{"formula": "ZrHfO4", "sg": "I41/a", "xc": "GGA-PBEsol", "volume [Å³ per atom]": 11}
{"formula": "Ti4CoSb2", "sg": "I4/mcm", "xc": "GGA-PBE", "volume [Å³ per atom]": 18}
{"formula": "rock-salt LaS", "sg": "Fm-3m", "case": "at 1.5 GPa", "xc": "GGA-PBEsol", "volume [Å³ per atom]": 24, "observed": "LaS (Fm-3m) at ambient pressure: volume 24.24 Å³/atom (diffraction)"}
{"formula": "CTiO4", "sg": "Cmmm", "xc": "GGA-PBE", "volume [Å³ per atom]": 9}
{"formula": "PtCuAl4", "sg": "Cmmm", "xc": "PET-OMat-S (machine-learned potential)", "volume [Å³ per atom]": 17}
{"formula": "W4S7Se", "sg": "Pm", "case": "-1.6% biaxial strain in the (001) plane", "xc": "PBE+D3(BJ)", "volume [Å³ per atom]": 17}
{"formula": "Pd6Si2Ge", "sg": "P-6", "xc": "GGA-PBEsol", "volume [Å³ per atom]": 14}
{"formula": "CrFeHgZn", "sg": "P4mm", "case": "at 8 gigapascals", "xc": "GGA-PBEsol", "remark": "not the ground state", "volume [Å³ per atom]": 14}